HSE06 run on monoclinic ordered Ba0.2Sr0.8O [C2/m, #12], Se atom occupying an O lattice site (Se_O) (next to 2 Ba and 4 Sr), 10% Se finished: theoretical largest spacing between adjacent energy levels near the Fermi level = 4.021 eV, theoretical energy separation between the highest filled and lowest empty states = 4.021 eV
HSE06 run on cubic aluminium vanadate (AlVO4) [F-43m, #216], Ge atom occupying an Al lattice site (Ge_Al), 25% Ge finished: theoretical largest spacing between adjacent energy levels near the Fermi level = 3.212 eV, theoretical energy separation between the highest filled and lowest empty states = 0.253 eV, net spin magnetisation per cell = 1 μB, largest local magnetic moment (spin contribution) = 0.236 μB
HSE06 run on cubic hafnium(IV) nitride, Rh atom occupying a Hf lattice site (Rh_Hf), 1 in 12 finished: theoretical largest spacing between adjacent energy levels near the Fermi level = 1.589 eV, theoretical energy separation between the highest filled and lowest empty states = 0.000 eV [expt.: undoped Hf3N4 (I-43d): band gap 2.05 eV (soft X-ray absorption and emission spectroscopy)]
HSE06 run on cubic Ba2ScAsO6 [Fm-3m, #225], F atom occupying an O lattice site (F_O), 1 in 24 finished: theoretical largest spacing between adjacent energy levels near the Fermi level = 1.672 eV, theoretical energy separation between the highest filled and lowest empty states = 0.971 eV, net spin magnetisation per cell = 1 μB, largest local magnetic moment (spin contribution) = 0.186 μB
DSH run on 2H-WSe2 [P63/mmc], Ge substituting for W, 1 in 18 (remark: doubtful) finished: theoretical largest spacing between adjacent energy levels near the Fermi level = 0.642 eV, theoretical energy separation between the highest filled and lowest empty states = 0.642 eV [expt.: undoped WSe2 (P63/mmc): band gap 1.2 eV (indirect)]
HISS+SOC run on orthorhombic CsHO [Pnma, #62], K atom occupying a Cs lattice site (K_Cs), 1 in 16 finished: theoretical largest spacing between adjacent energy levels near the Fermi level = 6.209 eV, theoretical energy separation between the highest filled and lowest empty states = 6.209 eV
r2SCAN run on trigonal Pb5CdSe3Te3 [P3m1, #156] finished: theoretical largest spacing between adjacent energy levels near the Fermi level = 0.853 eV, theoretical energy separation between the highest filled and lowest empty states = 0.853 eV
r2SCAN+rVV10 run on rhombohedral ordered Cd0.8Hg0.2S0.2Te0.8 [R3m, #160], Se atom occupying a S lattice site (Se_S), 1 in 4 finished: theoretical largest spacing between adjacent energy levels near the Fermi level = 0.349 eV, theoretical energy separation between the highest filled and lowest empty states = 0.349 eV
HSE06 run on NbVCo2Ge2 [Pm], Ni substituting for Co (site 1 of 8), 1 in 16 finished: theoretical largest spacing between adjacent energy levels near the Fermi level = 1.383 eV, theoretical energy separation between the highest filled and lowest empty states = 0.000 eV
r2SCAN+D3(BJ) run on hexagonal calcium fluoride (CaF2) [P-62m, #189] finished: theoretical largest spacing between adjacent energy levels near the Fermi level = 7.893 eV, theoretical energy separation between the highest filled and lowest empty states = 7.893 eV [expt.: CaF2 (Fm-3m): band gap 12.0 eV (approximate value)]
PBEsol+U run on chalcopyrite CuBSe2 finished: theoretical largest spacing between adjacent energy levels near the Fermi level = 1.641 eV, theoretical energy separation between the highest filled and lowest empty states = 1.641 eV
HSE06 run on rhombohedral Pb3SnSe2Te2 [R3m, #160] finished: theoretical largest spacing between adjacent energy levels near the Fermi level = 0.749 eV, theoretical energy separation between the highest filled and lowest empty states = 0.749 eV
r2SCAN+rVV10 run on WMo3S2Se6 [Pm], neutral Se vacancy (site 1 of 6), 24-atom cell finished: theoretical largest spacing between adjacent energy levels near the Fermi level = 0.381 eV, theoretical energy separation between the highest filled and lowest empty states = 0.381 eV
r2SCAN0 run on monoclinic gallium niobate (GaNbO4) [C2/m, #12], Sn atom occupying a Ga lattice site (Sn_Ga), 1 in 6 finished: theoretical largest spacing between adjacent energy levels near the Fermi level = 3.879 eV, theoretical energy separation between the highest filled and lowest empty states = 2.525 eV, net spin magnetisation per cell = 1 μB, largest local magnetic moment (spin contribution) = 0.450 μB
DD-r2SCANH run on In5AlAs6 [R3], neutral Al-on-In antisite (site 1 of 3), 24-atom cell finished: theoretical largest spacing between adjacent energy levels near the Fermi level = 0.962 eV, theoretical energy separation between the highest filled and lowest empty states = 0.962 eV
HSE06 run on tetragonal HgZn5Te6 [P-4m2, #115], Br atom occupying a Te lattice site (Br_Te) (site 2 of 3), 1 in 12 finished: theoretical largest spacing between adjacent energy levels near the Fermi level = 1.179 eV, theoretical energy separation between the highest filled and lowest empty states = 0.000 eV